DFT results

According to PET-MAD, harmonic, on a structure that the potential relaxed and DFT didn't, Rb2ZrF6 (rubidium hexafluorozirconate) (No. 164) (remark: without LO-TO splitting) has a highest phonon wavenumber at q = 0 (without LO–TO splitting) of 565 cm-1.
At the BLYP level, SrBi2O6 (No. 162) shows a formation energy per atom of -1.36 eV per atom.
According to r²SCAN0, magnesium aluminate spinel (No. 227) has a Debye temp. of 878 K. Experiment gives MgAl2O4 (Fd-3m) a Debye temperature of 863 K (298 K, from elastic constants).
At the DFT-r2SCAN level, Pd2ZrIn (Fm-3m) shows a volume of 17.8 Å3/atom.
According to r²SCAN+rVV10, ZrSnS3 (No. 62) (remark: without LO-TO splitting) has a highest phonon wavenumber at q = 0 (without LO–TO splitting) of 337 cm-1. In experiments on ZrSnS3 (Pnma), the highest zone-centre phonon is 331.5 cm⁻¹ (single crystal, 5 K, Raman).
According to r²SCAN+rVV10, MgBr2 (magnesium bromide) (No. 164) has a cohesive energy (Ec) of 3.30 eV per atom. Experimentally, it has a cohesive energy of 222.9 kcal/mol, or 3.222 eV per atom.
At the PBE+D3 level, Ba9SrTi10O30 (No. 75) (remark: of the electrons alone, at long wavelengths) shows a refraction index of 2.46 and a double refraction of 0.159.
At the vdW-DF3-opt2 level, YbTe (ytterbium telluride) (No. 225) shows an incompressibility of 43 GPa. In the lab, it shows a bulk modulus of 46 GPa (powder, high-pressure X-ray diffraction).
At the HSE06, corrected for spin-orbit coupling level, L12 FePt3 (No. 221) shows a formation energy per atom of -0.42 eV per atom. Measurements on it find a formation enthalpy of -82.78 kJ/mol (high-temperature direct synthesis calorimetry).
According to RPBE, tarapacaite (potassium chromate) (remark: it relaxed far from the starting structure) has an electronic dielectric constant of 2.48.
According to r²SCAN, corrected for spin-orbit coupling, stannite-type copper cadmium tin selenide has a formation energy per atom of -0.45 eV per atom.
According to DFT-PBEsol, CaWO4 (calcium tungstate) (No. 88) (remark: without LO-TO splitting) has a highest phonon wavenumber at q = 0 (without LO–TO splitting) of 906 cm-1. Experiment gives it a highest zone-centre phonon of 911 cm⁻¹ (room-temperature Raman scattering).
At the RPBE level, fergusonite LaNbO4 (C2/c) shows an ε(0) of 19.1. In the lab, it shows a static permittivity of 19.3 (microwave dielectric ceramic).
According to optB88-vdW, LiSrAl3N4 (P-1) has a volume of 11.6 Å3/atom.
According to PBE+D3, CeNi2Al3 (No. 191) has a cell length a of 5.223 angstrom and a c lattice constant of 4.002 angstrom. Measurements on it find a = 5.329, c = 4.052 Å (polycrystal, powder X-ray diffraction).
At the G₀W₀@r²SCAN level, cotunnite (PbCl2) (Pnma) (on the r2SCAN+rVV10 structure) shows a calculated Eg of 5.64 eV. As measured, PbCl2 (Pnma) has a band gap of 4.86 eV (probably a direct gap, at an unstated temperature, from optical spectra, on microcrystals embedded in NaCl).
According to r²SCANh, chalcopyrite CuAlSe2 (I-42d) has a formation energy per atom of -0.82 eV per atom.
According to DFT-PBE, rock-salt uranium monoxide has a magnetic moment of 0.94 Bohr magnetons per atom.
According to rev-vdW-DF2, Ba6SbB3S12 (No. 14) has a volume of 25.2 Å3/atom. In the lab, it shows a volume of 25.59 Å³/atom (293 K, diffraction).
At the DFT-r2SCAN level, cubic strontium germanate shows an incompressibility of 192 GPa. In the lab, it shows a bulk modulus of 203 GPa (powder, synchrotron X-ray diffraction at 22-55 GPa).
At the BEEF-vdW level, Sr4V2O4(Se2O5)(SeO3)4 (No. 43) shows a formation energy per atom of -1.80 eV per atom.
At the DFT (LDA) level, scheelite SrWO4 (I41/a) (remark: without LO-TO splitting) shows a highest phonon wavenumber at q = 0 (without LO–TO splitting) of 927 cm-1. As measured, it has a highest zone-centre phonon of 921 cm⁻¹ (room-temperature Raman scattering).
At the revPBE level, chalcopyrite ZnGeAs2 (I-42d) shows a volume of 24.0 Å3/atom. Experimentally, ZnGeAs2 (I-42d) has a volume of 22.40 Å³/atom (diffraction).
At the rVV10 level, szomolnokite (FeSO4·H2O) (remark: in its own antiferromagnetic order) shows a magnetic moment of 0.00 Bohr magnetons per atom.
At the r²SCAN0 level, YPtSb (yttrium platinum antimonide) (No. 216) (on the r2SCAN structure) shows a calculated Eg of 1.51 eV. As measured, YPtSb (F-43m) has a band gap of 0.16 eV (high-temperature resistivity).
At the DFT (LDA) level, L12 ZrRh3 shows a formation energy per atom of -0.71 eV per atom.
At the vdW-DF2 level, Eu3In2P4 (No. 58) shows a formation energy per atom of -0.88 eV per atom.
According to LAK, zinc-blende mercury selenide has a cell length a of 6.307 angstrom. In experiments on it, a = 6.084 Å (zincblende, 298 K).
At the MS2 level, osbornite (titanium nitride) shows a volume of 9.4 Å3/atom. Experiment gives it a volume of 9.51 Å³/atom (diffraction).
At the DFT (LDA) level, monoclinic potassium lutetium tungstate shows a volume of 12.3 Å3/atom. When it is measured, the volume is 12.78 Å³/atom (293 K, diffraction).
At the PBE0 level, LiIO3 (P63) shows a cell length a of 5.485 angstrom and a c lattice constant of 5.199 angstrom. Experiment gives LiIO3 (P63) a = 5.482, c = 5.171 Å (α, 298 K).
According to LAK, alpha-BaZn2As2 has a calculated Eg of 0.84 eV. As measured, BaZn2As2 (tetragonal ThCr2Si2-type (beta), I4/mmm) has a band gap of 0.23 eV (ceramic, four-probe dc conductivity).